DFT results

HgS2Zn (P6_3mc), +1.5% uniaxial strain parallel to [1-100]; Stillinger-Weber (force field); volume: 22.4 Å³ per atom
Ag3AlNa (P6/mmm); PW91; volume: 20.0 Å³ per atom
B4N6ScY (Cm); PET-OMAD-S (machine-learned potential); formation energy from the elements: -1.30 eV/atom
Cu3TaTi2 (P3m1), at p = 5 GPa; DFT-PBEsol; lattice parameter along the a axis: 2.704 Å; cell parameter along the c axis: 13.22 Å; ρ: 9.268 g cm⁻³; average nearest-neighbor distance: 2.626 Å; shortest Ti–neighbor distance in the first coordination shell: 2.652 Å; longest Ti bond length in the first coordination shell: 2.951 Å
InAlN2 (P3m1); PBE0; calculated band-gap energy: 2.77 eV [expt.: Al0.5In0.5N (alloy, wurtzite, P63mc): optical gap = 2.56 eV (film, sputtered on sapphire, degenerate n-type 10^20-10^21 cm-3, Burstein-Moss shifted)]
MnTe (manganese telluride) (Fm-3m); DFT-PBEsol (remark: not the ground state); net magnetization: 2.11 μB per atom
AgAlMnPt (F-43m); MACE-MPA-0 (machine-learned potential); K_0: 149 GPa
AuCuCd2Pb2 (F222), -1.5% uniaxial strain along [001]; DFT-PBE (remark: doubtful); uniaxial stress (tension positive): -0.672 GPa
ZrSnS4, sheet; DFT-r2SCAN; conduction band minimum below the vacuum level: 6.26 eV
PdRuSn8 (I-4c2); SevenNet-0 (machine-learned potential); G_H: 10.54 GPa; isotropic Young's modulus in the Voigt–Reuss–Hill (VRH) scheme: 29.77 GPa; single-crystal elastic constant C11: 80.31 GPa; single-crystal elastic constant C12: 55.01 GPa; single-crystal elastic constant C13: 45.83 GPa; single-crystal elastic constant C33: 63.90 GPa
EuPbSeTe (R3m), +0.75% biaxial strain in the (0001) plane; DFT-PBEsol; maximum spin magnetic moment on a single atom: 6.614 μ_B; strain energy per atom: 0.524 meV per atom; average of the two in-plane principal stresses (tension taken as positive): 0.425 GPa
Mg2SSe (Cm); DFT-r2SCAN; formation energy from the elements: -1.56 eV/atom
monoclinic hafnium oxide; HSEsol; calculated min. direct gap: 5.629 eV [expt.: smallest direct gap = 5.61 eV (monoclinic, powder, 300 K, diffuse reflectance)]
fcc nickel; DFT-PBEsol; Debye temperature (elastic): 511.3 K [expt.: Debye temperature = 450 K (calorimetric, low-temperature limit)]
TiNbC2 (R-3m); RPBE; density of states within about 0.2 eV of the Fermi energy: 0.320 states/eV per atom; average Fermi velocity: 6.088 10⁵ m/s
rock-salt magnesium oxide; DFT-r2SCAN; calculated band-gap energy: 5.69 eV [expt.: band gap = 7.83 eV]